DFT results

Cd2GeSiO6 (R3)
functional: DFT-PBEsol
static dielectric constant: 13.1

W₂CuAl₅ (P4/mmm)
functional: DFT-r2SCAN
volume: 14.5 Å³ per atom

rock-salt ZrN (Fm-3m)
functional: DFT-PBE
bulk modulus: 250 GPa
expt.: bulk modulus 249 GPa (cubic rocksalt)

Ca₂ZnN₂ (I4/mmm), +1.6% biaxial strain in the (001) plane
functional: DFT-PBE
volume: 16.8 Å³ per atom
expt.: unstrained Ca2ZnN2 (I4/mmm): volume 16.26 Å³/atom (diffraction)

LaScB₂Se₆ (R3̄)
functional: SCAN
calculated smallest direct gap: 2.105 eV

forsterite (Mg2SiO4) (Pnma), at 4.5 GPa
functional: DFT-PBEsol
static dielectric constant: 6.7
expt.: Mg2SiO4 (forsterite, Pnma) at ambient pressure: static permittivity 6.2 (at 1 MHz)

WMo (P4/mmm), on the lattice of WRu
functional: PBE+SOC
density of states within about 0.2 eV of the Fermi level: 1.070 states/eV per atom
mean Fermi velocity: 4.859 10⁵ m/s

Ag₃Se₂ (P4̄2₁m)
functional: DFT-PBEsol
volume: 22.1 Å³ per atom

PtNi₃Si₄ (Pm), at 5 GPa
functional: DFT-PBEsol
density of states within about 0.2 eV of the Fermi level: 0.285 states/eV per atom

Sr₆GaN₅ (P6₃/mcm)
functional: DFT-HSE06
calculated smallest direct gap: 1.185 eV

Zn₂SnGeO₆ (R3), +2.4% biaxial strain in the (0001) plane
functional: DFT (LDA)
strain normal to the (0001) plane: -2.022 %

ZnSiN2 (P3m1), +1.5% biaxial strain in the (0001) plane
functional: DFT-PBEsol
lowest optical phonon at the zone centre (negative if imaginary): 162.0 cm⁻¹

Hg₃STe₂ (P3m1)
functional: PBE+D3
remark: without LO-TO splitting
highest zone-center phonon: 235 cm⁻¹

NiGa₂S₄ (C2/m), +0.5% uniaxial strain along [010]
functional: rev-vdW-DF2
calculated band gap: 0.00 eV
expt.: unstrained NiGa2S4 (trigonal layered, P-3m1): optical gap 1.5 eV (single crystal, reflectance with Kramers-Kronig analysis)

Cu (Fm-3m)
functional: DFT-PBEsol
density of states within about 0.2 eV of the Fermi level: 0.298 states/eV per atom
mean Fermi velocity: 10.87 10⁵ m/s
shear modulus (Hill average): 60.38 GPa
Young's modulus (Hill average): 161.9 GPa
elastic constant C11: 210.7 GPa
elastic constant C12: 149.0 GPa
expt.: shear modulus 48.3 GPa (fcc), Young's modulus 124 GPa (fcc), C11 168.4 GPa (single crystal, 300 K, adiabatic), C12 121.4 GPa (cubic, single crystal, 298 K)

ZrTiO₄ (Cmmm), -1.6% biaxial strain in the (100) plane
functional: rigid-ion Morse (force field)
energy relative to the unstrained cell: 9.314 meV/atom
mean in-plane stress, positive in tension: -8.260 GPa

orthorhombic W₂C, +1.6% uniaxial strain along [001], other dimensions held
functional: DFT-PBEsol
lowest optical phonon at the zone centre (negative if imaginary): 97.81 cm⁻¹

rutile (TiO₂)
functional: DFT-r2SCAN
remark: doubtful: it includes the strain energy of another functional's geometry
energy relative to the P42/nmc structure: -118.4 meV/atom

Ta₃W₅ (Pmmm)
functional: MS2
formation energy: -0.07 eV per atom

Pt₂NiCd (C2/m), -0.5% biaxial strain in the (010) plane
functional: DFT-PBE
volume: 15.3 Å³ per atom

SnSi₅C₆ (P3m1)
functional: DFT (LDA)
remark: doubtful: it includes the strain energy of another functional's geometry
formation energy: 0.00 eV per atom

InGa₂Sb₃ (P3m1)
functional: DFT (LDA)
remark: without LO-TO splitting
highest zone-center phonon: 219 cm⁻¹

AlN, -1.5% uniaxial strain along [11-20]
functional: revPBE+D3
remark: doubtful: it includes the strain energy of another functional's geometry
energy relative to the unstrained cell: -1.415 meV/atom

Pt2S3Se (P3m1)
functional: optB88-vdW
remark: doubtful: it includes the strain energy of another functional's geometry
formation energy: -0.44 eV per atom

NaMg4LaP4 (P2/m)
functional: DFT-PBEsol
formation energy: -0.85 eV per atom

Sr₂CaO₃ (P3̄m1), -2.4% biaxial strain in the (0001) plane
functional: DFT-PBE
energy relative to the unstrained cell: 12.12 meV/atom
mean in-plane stress, positive in tension: -4.897 GPa

In₅Ga₃N₈ (P4̄)
functional: PET-OMAD-S (machine-learned potential)
formation energy: -0.21 eV per atom

Y₂CoZn₄Pb₄ (Pmm2), -1% biaxial strain in the (010) plane
functional: DFT-PBE
lattice constant a: 4.393 Å
lattice constant b: 4.593 Å
lattice constant c: 12.08 Å
density: 9.042 g/cm³
mean distance to the nearest neighbour: 2.876 Å
shortest distance from Pb to its first shell of neighbours: 2.722 Å

Mg₃Zn₂Cd₃Se₈ (Pm), on the lattice of Mg3Zn2Cd3S8
functional: DFT-PBEsol
electron effective mass: 0.10 electron masses

Ga₆Se₇ (P2₁/m)
functional: DFT (LDA)
volume: 20.7 Å³ per atom

Re₃Mn₃In₂C₂ (P4̄m2)
functional: MACE-MPA-0 (machine-learned potential)
remark: not the ground state
volume: 13.4 Å³ per atom

In₂BSb₃ (Imm2), +2.4% uniaxial strain along [001]
functional: r²SCAN+D4
density of states within about 0.2 eV of the Fermi level: 0.047 states/eV per atom